crystal  space group  system  functional  remark  result  measured
tetragonal Ba<sub>2</sub>CaRuSe<sub>6</sub>  No. 87  -  DFT-PBEsol  -  net magnetic moment μ 0.0 μ_B/atom  -
Rh8Ge  I4/mmm  -1.5% biaxial strain in the (110) plane  DFT-HSE06  -  calculated electronic band gap 0.0 eV  -
Ti2VMoTe8  Pmm2  -  rev-vdW-DF2  -  cell volume per atom 26 Å^3/atom  -
orthorhombic Sc<sub>4</sub>CSeS  No. 74  -  DFT-PBEsol  -  formation enthalpy -1.3 eV atom⁻¹  -
trigonal Cd<sub>7</sub>HgS<sub>6</sub>Se<sub>2</sub>  No. 156  -  DFT-HSE06  -  formation enthalpy -0.7 eV atom⁻¹  -
monoclinic MgV<sub>2</sub>P<sub>2</sub>O<sub>10</sub>  No. 12  +2% uniaxial strain along [010]  rev-vdW-DF2+U  -  net magnetic moment μ 0.1 μ_B/atom  -
trigonal Mn<sub>2</sub>Rh<sub>3</sub>As  No. 164  -  vdW-DF-C09  -  density of states within about 0.2 eV of the Fermi energy 0.696 states/eV per atom; spin polarisation in the vicinity of the Fermi level -3.36 %; highest spin moment of any atom 3.680 μ_B  -
Hf5Zn2Al  I4/mmm  -  DFT-r2SCAN  -  density of states within about 0.2 eV of the Fermi energy 0.825 states/eV per atom; VRH shear modulus G 50.71 GPa; Young's modulus (Voigt–Reuss–Hill average) 132.4 GPa; c<sub>11</sub> 169.8 GPa; c<sub>12</sub> 77.38 GPa; c<sub>13</sub> 98.01 GPa  -
rhombohedral NaCdI<sub>3</sub>  No. 148  +1% biaxial strain in the (0001) plane  PBEsol+D3(BJ)  -  directionally averaged hole effective mass (harmonic mean) 1.193 m_e  -
NiPd3Au2Sn8  Pm  -  DFT-PBEsol  -  cell volume per atom 21 Å^3/atom  -
orthorhombic Cr<sub>5</sub>Ni<sub>3</sub>  No. 65  -  mTASK  -  density of states within about 0.2 eV of the Fermi energy 0.904 states/eV per atom  -
orthorhombic Pb<sub>2</sub>MgS<sub>3</sub>  No. 38  -  SevenNet-0 (machine-learned potential)  without LO-TO splitting  top zone-centre optical mode 296 1/cm  -
tetragonal FePt<sub>4</sub>PdSb  No. 123  -  MACE-MPA-0 (machine-learned potential)  -  formation enthalpy -0.2 eV atom⁻¹  -
VGaF3  Pm-3m  -  r²SCAN+rVV10  -  conduction-band effective mass 0.49 m_e  -
Heusler FeCo2Ge  Fm-3m  -3% biaxial strain in the (110) plane  SOGGA  doubtful: the average over energy may be far from the value at the Fermi level itself, and can even change the other way  density of states within about 0.2 eV of the Fermi energy 1.107 states/eV per atom  -
monoclinic HfTiZr<sub>2</sub>O<sub>2</sub>  No. 8  -  DFT-HSE06  doubtful: it includes the strain energy of another functional's geometry  formation enthalpy -1.8 eV atom⁻¹  -
Ca8Zn6CdGa  Cmmm  -  PET-OMat-S (machine-learned potential)  -  lowest optical phonon frequency at Γ (imaginary shown as negative) 50.73 1/cm  -
InGa2TeSe2  P3m1  at 1.5 GPa  HSE06+D3  -  calculated electronic band gap 0.9 eV  -
Zr2TiMo9  Immm  -  SevenNet-l3i5 (machine-learned potential)  -  VRH shear modulus G 27.59 GPa; Young's modulus (Voigt–Reuss–Hill average) 79.18 GPa; isotropic Poisson ratio (VRH) 0.435; longitudinal acoustic velocity (polycrystalline average) 5.140 km s⁻¹; polycrystalline transverse sound velocity 1.742 km s⁻¹; Debye temperature Θ<sub>D</sub> from the average sound velocity 231.0 K  -
rhombohedral InBiS<sub>2</sub>  No. 166  +2.4% biaxial strain in the (0001) plane, other dimensions held  LDA (VWN)  -  density of states within about 0.2 eV of the Fermi energy 0.157 states/eV per atom; average electron speed at the Fermi level 10.31 10⁵ m/s  -
monoclinic Rb<sub>3</sub>KCa<sub>2</sub>Pb<sub>2</sub>  No. 6  -  optB88-vdW  -  calculated electronic band gap 0.0 eV  -
La2Ir4GeSi3  P-4m2  -  DFT-r2SCAN  -  formation enthalpy -1.1 eV atom⁻¹  -
tetragonal TiCoPtAl  No. 119  -  DFT-PBEsol  -  bulk modulus 206 GPa  -
hexagonal ZnTe  No. 181  -3% biaxial strain in the (10-10) plane  DFT-HSE06  -  cell volume per atom 25 Å^3/atom  unstrained ZnTe (F-43m): volume = 28.08 Å³/atom (diffraction)